Calculated properties

tetragonal Rb5PCl2 in P4/mmm / PBE+D3(BJ) / directional harmonic mean hole mass ⟨1/m_h*⟩⁻¹ 1.969 m₀
hexagonal AlBNAs in P-6m2, at a pressure of 1.5 GPa / PBE+D3 / volume per atom 15 A^3/atom
tetragonal Cs3Rb2Br2I3 in I4/mmm, +1.6% uniaxial strain parallel to [001] / DFT-PBE / directional harmonic mean hole mass ⟨1/m_h*⟩⁻¹ 1.143 m₀ / E_strain 1.147 meV/atom / uniaxial stress (tension positive) 0.443 GPa
Ba2ZrPbO6 in P4/mmm / DFT-PBE / volume per atom 16 A^3/atom
orthorhombic BaCaPI in Pmm2 / PET-OMAD-S (machine-learned potential) / volume per atom 44 A^3/atom
hexagonal NiCu in P-6m2 / PET-OMat-S (machine-learned potential) / structural energy difference relative to the P4/mmm form -15.04 meV/atom
orthorhombic AgBiF4 in Cmmm / DFT (LDA) / formation energy -1.9 eV/atom
monoclinic ordered Ga0.25Al0.75N in Pm / DFT (LDA) / calculated E_g 3.6 eV; vs experiment: Ga0.25Al0.75N (alloy, P63mc): band gap 5.2 eV (film, doped, 295 K, photoluminescence)
YSc2InN4 in I-4m2, -2% biaxial strain in the (001) plane / MACE-MPA-0+D3(BJ) (machine-learned potential) / E_strain 12.71 meV/atom / mean in-plane stress σ_∥ (positive = tensile) -8.553 GPa
monoclinic NbBr4 in C2/m, biaxial ε_∥ = +3%, (100) plane / r2SCAN+D3(BJ) / maximum distance from Br to its first-shell neighbors 2.726 Å / relative change in the (100) interplanar spacing -3.172 %
cubic SrRu2SnO6 in Fm-3m / SevenNet-0 (machine-learned potential) / formation energy -1.3 eV/atom
GaSc5N6 in P-6m2, -1.5% uniaxial strain along [0001] / DFT (r2SCAN) / directional harmonic mean hole mass ⟨1/m_h*⟩⁻¹ 0.344 m₀ / E_strain 2.896 meV/atom / uniaxial stress (tension positive) -4.630 GPa
orthorhombic LiSnNO in Pca21 / PBE+D3(BJ) / volume per atom 13 A^3/atom
orthorhombic CoIrNiAl in Pmmm / DFT-PBEsol / volume per atom 12 A^3/atom
monoclinic Ta4Ti2N3 in C2/m / MACE-MPA-0 (machine-learned potential) / bulk modulus B_0 275 GPa
AuCuSn8 in C222 / DFT-PBEsol / formation energy -0.1 eV/atom